Computed values

* VCrS2Se2 (P3m1): r²SCAN+rVV10 cell volume per atom 18.3 A^3/atom
* MoReS2Se2 (R3m): PBE+D3(BJ) electronic DOS in a window of about ±0.2 eV centered on the Fermi energy 0.517 states/eV per atom
* ZnCoSn2S4 (P4/mmm): optB86b-vdW (remark: doubtful) total magnetic moment per atom 0.20 Bohr magnetons per atom
* wurtzite cadmium selenide (P63mc): PET-OMat-S (machine-learned potential) cell volume per atom 29.9 A^3/atom [measured: volume = 28.05 Å³/atom (diffraction)]
* Sc2Ta2Al3 (P6/mmm), +1% biaxial strain in the (0001) plane: PET-OMat-S (machine-learned potential) strain energy per atom 2.949 meV atom⁻¹, direction-averaged in-plane stress σip (positive for tension) 2.496 GPa
* rock-salt strontium telluride: HSE06@PBE computed minimum direct energy gap 3.320 eV [measured: smallest direct gap = 3.6 eV (optical spectroscopy)]
* ordered Hg0.5Zn0.5S (P3m1): PET-OMAD-S (machine-learned potential) elastic modulus C44 20.42 GPa, polycrystalline Poisson's ratio ν (Hill average) 0.347, aggregate compressional wave velocity VP 3.902 km s⁻¹, shear sound speed (polycrystalline) 1.889 km s⁻¹, ΘD (elastic) 225.3 K
* germanium monosulfide (GeS), nanosheet, uniaxial strain of +2.4% in the sheet plane, transverse to the shortest primitive vector, no Poisson relaxation: HSEsol computed bandgap 1.95 eV
* β-molybdenum digermanide (I4/mmm), +1% equibiaxial strain in (001), other strain components zero: LDA electronic DOS in a window of about ±0.2 eV centered on the Fermi energy 0.278 states/eV per atom, ⟨vF⟩ 3.819 10⁵ m/s
* GaCuPt (F-43m): r²SCAN+rVV10 electronic DOS in a window of about ±0.2 eV centered on the Fermi energy 0.394 states/eV per atom, ⟨vF⟩ 9.601 10⁵ m/s
* HfSi2O6 (C222): PBE ΔEf -2.98 eV/atom
* R8 Si (R-3), +1% biaxial strain in the (0001) plane: SCC-DFTB (tight binding) cell volume per atom 18.4 A^3/atom [measured: unstrained Si (Fd-3m): volume = 20.02 Å³/atom (300 K, diffraction)]
* Au4Pd (C2/m), biaxially strained by -1.5% in the (010) plane: PBEsol computed bandgap 0.00 eV
* AlInO3 (R32): r²SCAN computed minimum direct energy gap 3.528 eV
* thortveitite (Sc2Si2O7) (C2/m): PET-OMAD-S (machine-learned potential) cell volume per atom 11.5 A^3/atom [measured: volume = 11.47 Å³/atom (diffraction)]
* In2GeSiO7 (Cm), biaxially strained by -0.75% in the (001) plane: PBEsol longest In–neighbour distance in the first coordination sphere 2.246 Å, εzz (z normal to the (001) plane) 0.774 %
* InTlClBr (P4mm), +2% [001] uniaxial strain, lateral dimensions fixed: PBE nearest-neighbor distance averaged over all atoms 3.250 Å, shortest Cl–neighbor distance in the first coordination shell 3.209 Å, longest Cl–neighbour distance in the first coordination sphere 4.093 Å
* AgCuAs2S2 (Pmn21), +1% biaxial strain in the (001) plane: PBE cell volume per atom 22.1 A^3/atom
* Ge2SbGaTe5 (P3m1), -1.5% biaxial strain in the (0001) plane: rev-vdW-DF2 electronic DOS in a window of about ±0.2 eV centered on the Fermi energy 0.338 states/eV per atom, strain energy per atom 2.972 meV atom⁻¹, direction-averaged in-plane stress σip (positive for tension) -1.095 GPa
* zirconium germanate (ZrGeO4) (Cmmm): rigid-ion Morse (force field) (remark: without LO-TO splitting) highest optical phonon frequency at Γ 957 1/cm [measured: ZrGeO4 (I41/a): highest zone-centre phonon = 802 cm⁻¹ (powder, Raman spectroscopy)]
* ordered Mg0.2Hg0.2Zn0.6Se (R3m): PBE computed bandgap 0.31 eV
* tetragonal BaTiO3 (P4mm): r²SCAN ΔEf -3.45 eV/atom [measured: formation enthalpy = -1659.8 kJ/mol (298 K)]
* magnesioferrite (magnesium ferrite): PBE+U maximum site-projected spin moment 4.310 μ_B [measured: ordered moment = 3.89 μB (spinel, for Fe, Fe3+ on tetrahedral A site, 14 mol% Mg on A sites, neutron diffraction)]
* MoZr3C4 (C2/m): PBE electronic DOS in a window of about ±0.2 eV centered on the Fermi energy 0.352 states/eV per atom